First-principles data

| Compound | Space group | System | Method | Remark | Result | experiment |
|---|---|---|---|---|---|---|
| In4Au3La | P4/mmm | wavelength: 300, thickness: 10 | PBEsol, for the best-conducting or the mean polarisation | - | ħω_p of the lowest plasmon (most conductive polarisation or polarisation average) 10.80 eV | - |
| P4S5 | P21 | - | DD-RSH-CAM | - | computed excess of the smallest direct bandgap over the fundamental bandgap at the DD-RSH-CAM level 0.05 eV | - |
| CsCl-type MgRh | Pm-3m | - | r2SCAN+rVV10 | - | cell volume per atom 14.6 Å^3/atom | volume = 14.88 Å³/atom (diffraction) |
| In6Se7 | P21/m | temperature: 300 | Boltzmann equation in PET-MAD, on a structure that the potential relaxed and DFT didn't | - | mean LTC at 300 K (phonon Boltzmann equation, machine-learned force field) 0.60 W/m-K; κL along the highest-κL direction (BTE, MLIP, 300 K) 0.91 W/m-K; lattice thermal conductivity along the least conductive direction at 300 K (BTE, machine-learned potential) 0.40 W/m-K; κL,max/κL,min at 300 K (MLIP, BTE) 2.30; isotopically pure mean κL at 300 K (MLIP, BTE) 0.60 W/m-K; mode-averaged relative phonon linewidth ⟨Γ/ω⟩ (MLFF + BTE, 300 K) 5.96 % | - |
| AuAg2F | R3m | - | r²SCAN | - | calculated density 11.60 g/cm^3; decomposition energy (negative if stable) -4 meV atom⁻¹; atomisation energy per atom 3.15 eV atom⁻¹; total DOS at the Fermi energy 0.15 per eV per atom | - |
| BeMgSe2 | I-42d | - | PBEsol, with HSE06's band energies | - | n-type weighted mobility μn(md*/m0)^(3/2) 47 cm²/Vs; mobility of electrons parallel to the crystallographic c axis 160 cm²/Vs | - |
| L12 AgAu3 | Pm-3m | - | r2SCAN+rVV10 | - | cell volume per atom 17.1 Å^3/atom | - |
| RhMnGe4 | I4/mcm | - | r²SCAN | - | modulus of elasticity in shear 38 GPa; Young's modulus 102 GPa | - |
| GaCo3Fe2 | P-3m1 | - | r²SCAN | - | largest atomic magnetic moment 3.00 μB; Js 1.70 T; absolute spin polarisation at the Fermi level 65 %; min(E_non-FM) − EFM 116 meV per magnetic atom | - |
| β-niobium subnitride | P-31m | - | r2SCAN+rVV10, for the best-conducting or the mean polarisation | above a zero of ε1 at 0.79 eV that is too damped to count | ħω_p of the lowest plasmon (most conductive polarisation or polarisation average) 14.48 eV | - |
| wurtz-stannite SnCdLi2S4 | - | - | HSE06 | - | computed smallest direct gap 3.07 eV | optical gap = 3.26 eV (diffuse-reflectance spectroscopy) |
| Sc2RaF8 | C2/m | - | r²SCAN | - | largest principal value of the r2SCAN BTE lattice thermal conductivity tensor at 300 K 2.99 W/m-K | - |
| zircon-type ZrSiO4 | - | - | r2SCAN, from the elastic constants | - | polycrystalline longitudinal sound velocity 8.92 km s⁻¹; polycrystalline transverse sound velocity 4.79 km s⁻¹; elastic Debye temperature 708 K | longitudinal speed of sound = 8.935 km/s (zircon, single crystal, 298 K, Hill average from single-crystal elastic constants, ultrasonic pulse), transverse speed of sound = 4.828 km/s (zircon, single crystal, 298 K, Hill average from single-crystal elastic constants, ultrasonic pulse), Debye temperature = 718 K (single crystal, from elastic constants, mean sound speed from measured single-crystal elastic constants) |
| ZrFeSbO6 | P21/c | - | r²SCAN | - | largest atomic magnetic moment 3.83 μB; Js 0.00 T; min(E_non-FM) − EFM -71 meV per magnetic atom | - |
| BiAu4Mg5 | P4/mmm | - | PBEsol | - | bulk modulus B0 75 GPa | - |
| scandium monotelluride (ScTe) | P63/mmc | - | r²SCAN | - | bulk modulus B0 69 GPa | - |
| Mn6MgO12 | Cc | - | an independent-particle absorption spectrum (r2SCAN, shifted to HSE06's gap) | - | Abbe number (νd) 8.5; photon energy at which the absorption coefficient reaches 1 μm⁻¹ 2.82 eV; long-wavelength birefringence in the independent-particle approximation 0.247; polarization anisotropy of the absorption onset 0.00 eV; n(0) (IPA) 2.45; electronic contribution to the relative permittivity at the independent-particle level 6.02 | - |
| Ca2YSbO6 | P21/c | - | r²SCAN | - | modulus of elasticity in shear 81 GPa; Young's modulus 206 GPa | - |
| orthorhombic lanthanum lutetium oxide | - | - | Boltzmann equation in the hybrid HSE06 | - | HSE06 BTE fraction of phonon thermal conductivity arising from intermode tunneling at 300 K 20.87 %; κL anisotropy (max/min) at 300 K from the HSE06 phonon BTE 1.08; lattice contribution to the thermal conductivity at 300 K, minimized over direction (Boltzmann equation, HSE06 hybrid functional) 2.25 W/m-K; mean ratio of phonon linewidth to phonon frequency at 300 K from the Boltzmann equation with HSE06 force constants 5.12 %; direction-averaged lattice thermal conductivity κ_lat at 300 K from the HSE06 phonon BTE 2.33 W/m-K; orientation-averaged phonon thermal conductivity at 300 K for a crystallite size of 20 nm, calculated with the HSE06 hybrid functional 1.39 W/m-K | - |
| VAlO3 | R-3 | - | HSE06, on the structure from r2SCAN+U, of the electrons alone, at long wavelengths | - | refractive index anisotropy (Δn) 0.130; refractive index (RI) 2.053 | - |
| 2H-SiC | P63mc | - | HSE06 | - | computed smallest direct gap 5.06 eV; calculated density 3.24 g/cm^3; decomposition energy (negative if stable) -273 meV atom⁻¹ | density = 3.2 g/cm³ (2H wurtzite, single crystal, X-ray density, X-ray diffraction); SiC (3C, F-43m): smallest direct gap = 5.8 eV (X5v-X1c critical point transition, assigned with band calculation, reflectivity) |
| V3Co | Pm-3n | - | r²SCAN | - | mean linear thermal expansion coefficient at 300 K within the full quasi-harmonic approximation (r2SCAN) 6.9 ppm/°C; degree of cancellation of the positive thermal expansivity contribution by negative-γ phonon modes at T = 300 K (r2SCAN meta-GGA) 0.00 % | - |
| AlLaGe2 | P-3m1 | - | linear response in PBEsol | - | electron-phonon interaction constant λ 0.68 | - |
| BaMg2P2O8 | R-3 | - | Boltzmann equation in r2SCAN | - | off-diagonal fraction κOD/κL at 300 K (BTE, r2SCAN) 6.84 %; κL anisotropy (max/min) at 300 K from the r²SCAN phonon BTE 2.63; smallest principal value of the lattice thermal conductivity tensor at 300 K from the Boltzmann transport equation with r²SCAN 2.23 W/m-K; average phonon linewidth-to-frequency ratio at 300 K from the Boltzmann transport equation with r2SCAN 1.78 %; avg. lattice thermal conductivity (LTC) at 300 K with the r2SCAN meta-GGA 4.65 W/m-K | - |
| Ba2ZnSb2 | Ibam | - | r²SCAN | - | modulus of elasticity in shear 19 GPa; Young's modulus 49 GPa | - |
| InAuPr | P-62m | - | r²SCAN | - | formation enthalpy -0.84 eV atom⁻¹ | - |
| AcSiS3 | P21/c | (10-2) slab | r²SCAN | - | surface energy 0.42 J/m^2 | - |
| C49 titanium disilicide | - | (021) slab | r²SCAN | - | surface energy 1.63 J/m^2 | - |
| In3AgP2Te2 | P-4m2 | - | perturbation theory (r2SCAN) | - | electronic dielectric constant supplied to AMSET 10.4 | - |
| V4NiCuO12 | C2 | - | r2SCAN+U | - | calculated density 3.65 g/cm^3; decomposition energy (negative if stable) 8 meV atom⁻¹ | - |
| TbScAgGa3 | P3m1 | (10-11) surface | r²SCAN | - | surface energy 1.39 J/m^2 | - |
| chalcopyrite cadmium silicon diarsenide | I-42d | temperature: 300, mass of: Cd, mass: 24.3 | Boltzmann equation in the hybrid HSE06, with Cd's mass set to 24.3 | - | average lattice thermal conductivity at 300 K from the Boltzmann transport equation (HSE06, mass of one element changed) 18.48 W/m-K; phonon thermal conductivity κph in the best heat-conducting direction at 300 K from HSE06 Boltzmann transport, with the mass of one atomic species altered 19.17 W/m-K; smallest principal value of the HSE06 BTE lattice thermal conductivity tensor at 300 K with the mass of one element artificially altered 17.10 W/m-K; lattice thermal conductivity anisotropy ratio κ_max/κ_min at 300 K (BTE, HSE06, one element's mass changed) 1.12; average κL without isotope scattering at 300 K (HSE06 BTE, one element's mass modified) 18.59 W/m-K; mean frequency-normalised phonon broadening at 300 K from HSE06 Boltzmann transport with one element's atomic mass artificially changed 0.63 % | - |